Computed values

## Co₂Al₅ (space group P6₃/mmc)
DFT-r2SCAN results
enthalpy of formation: -0.41 eV per atom
experiment: formation enthalpy -294 kJ/mol (ε)

## 312 MAX phase Ti₃GeC₂
DFT-r2SCAN results
cell volume per atom: 12.3 Å3/atom

## face-centered cubic platinum
PBE+D3 results
polycrystalline shear modulus G: 62.3 GPa
E (polycrystalline average): 174 GPa
isotropic transverse contraction ratio: 0.395
C11: 343 GPa
C12: 244 GPa
C13: 244 GPa
experiment: shear modulus 60.4 GPa (polycrystal), Young's modulus 170 GPa (fcc), Poisson's ratio 0.38 (polycrystal, 295 K), C11 358 GPa (extrapolated to 0 K), C12 251 GPa (cubic, single crystal, 298 K)

## hauerite (MnS2) (space group Pa-3)
PBE+U results
enthalpy of formation: -0.62 eV per atom
experiment: formation enthalpy -53.5 kcal/mol (298 K)

## SrGe2 (space group P-3m1), on the r2SCAN structure
HISS results
calculated band gap: 0.00 eV

## chalcopyrite manganese germanium diarsenide
vdW-DF2 results
μ_spin(Mn): 3.77 Bohr magnetons

## Li2GeO3 (space group Cmc21)
vdW-DF2 results
C33: 136 GPa
C44: 48.8 GPa
C66: 37.3 GPa

## CsCeCdSe3 (space group Cmcm)
optB88-vdW results
length of lattice vector a: 4.401 Å
b lattice parameter: 15.804 Å
c: 11.425 Å
experiment: a = 4.388, b = 15.758, c = 11.424 Å (153 K, diffraction, on the paper's own axes)

## celestine (SrSO4) (space group Pnma)
DFT-HSE06 results
length of lattice vector a: 8.376 Å
b lattice parameter: 5.415 Å
c: 6.905 Å
experiment: a = 8.36 Å (synchrotron powder XRD, on the paper's own axes)

## Ti₂GeC MAX phase (space group P6₃/mmc)
DFT (LDA) results
bulk modulus: 179 GPa
experiment: bulk modulus 211 GPa (MAX phase)

## scheelite-type strontium molybdate(VI)
PBE0 results
calculated minimum vertical gap between the valence and conduction bands: 6.19 eV

## Rb₄Ge(P₂S₆)₂ (space group C2/c)
LAK results
length of lattice vector a: 12.379 Å
b lattice parameter: 8.106 Å
c: 23.746 Å
lattice parameter β: 100.25 °

## cubic perovskite TlMnCl3 (space group Pm-3m)
r2SCAN+D3 results
remark: D3 may have made this false; in its own antiferromagnetic order
magnetization M: 0.00 μB per atom

## beta-sodium disulphide
vdW-DF3-opt2 results
enthalpy of formation: -0.90 eV per atom
experiment: formation enthalpy -398 kJ/mol (powder, 298.15 K, experimental value quoted from the National Bureau of Standards tables)

## Tl₂Cu₂SnS₄ (space group Ibam)
HSEsol results
calculated minimum vertical gap between the valence and conduction bands: 1.62 eV

## 1T-titanium(IV) selenide
OFR2, Reuss's bound, as under hydrostatic pressure results
bulk modulus: 25 GPa

## cubic BaSnO3 (space group Pm-3m)
DFT-HSE06 results
C33: 293 GPa
C44: 104 GPa
C66: 104 GPa

## bismuthinite (bismuth sulphide)
DFT-HSE06 results
length of lattice vector a: 11.835 Å
b lattice parameter: 3.983 Å
c: 11.168 Å
experiment: a = 11.354, b = 3.991, c = 11.188 Å (diffraction, on the paper's own axes)

## CsBiGeS₄ (space group P2₁/c)
PBE0 results
enthalpy of formation: -0.73 eV per atom

## Ni₃₁Si₁₂ (space group P321)
PBE0 results
polycrystalline shear modulus G: 63.3 GPa
E (polycrystalline average): 173 GPa
isotropic transverse contraction ratio: 0.368
C11: 316 GPa
C12: 183 GPa
C13: 170 GPa
experiment: Ni31Si12 (P321): Young's modulus 177 GPa (average for polycrystalline thin film)

## antimonic oxide (Sb₂O₅) (space group C2/c)
DFT-PBE results
cell volume per atom: 12.1 Å3/atom
experiment: volume 11.37 Å³/atom (diffraction)

## CeCu₂Si₂ (space group I4/mmm)
HSEsol results
enthalpy of formation: -0.70 eV per atom

## K₂Au₂SnS₄ (space group P1̄)
DFT-r2SCAN results
crystal cohesive energy: 3.43 eV per atom

## tetragonal sodium tetrathiophosphate (space group P4̄2₁c)
B3LYP results
remark: the highest of several in any direction
wavenumber of the LO mode at the zone centre: 553 cm⁻¹

## Dy₄GaSbS₉ (space group Aea2)
vdW-DF-cx results
enthalpy of formation: -1.67 eV per atom

## europium iron garnet (EuIG)
r2SCAN0 results
enthalpy of formation: -2.55 eV per atom

## hcp elemental cadmium (space group P6₃/mmc)
SCAN results
C33: 43.7 GPa
C44: 17.2 GPa
C66: 42.8 GPa
experiment: C33 51.4 GPa (single crystal, 298 K), C44 18.5 GPa (hcp, single crystal), C66 36.5 GPa (hexagonal, single crystal)

## chalcopyrite silver gallium disulfide
DFT-PBEsol results
remark: of the electrons alone, at long wavelengths
refractive index (RI): 2.76
birefringence: 0.0330
experiment: refractive index 2.4 (chalcopyrite, mid-infrared), size of the birefringence 0.053 (single crystal, negative (ne < no))

## ZB indium monophosphide
revPBE results
C33: 82.8 GPa
C44: 40.4 GPa
C66: 40.4 GPa
experiment: C44 46 GPa

## Magnéli phase tetratitanium heptaoxide
DFT-r2SCAN results
magnetization M: 0.18 μB per atom

## RhGa3 (space group P42/mnm)
BEEF-vdW results
cell volume per atom: 18.4 Å3/atom
experiment: RhGa3 (Cmc21): volume 15.56 Å³/atom (diffraction)

## Li₂EuGeS₄ (space group I4̄2m)
r2SCAN+rVV10 results
length of lattice vector a: 6.515 Å
c: 7.613 Å
experiment: a = 6.545, c = 7.696 Å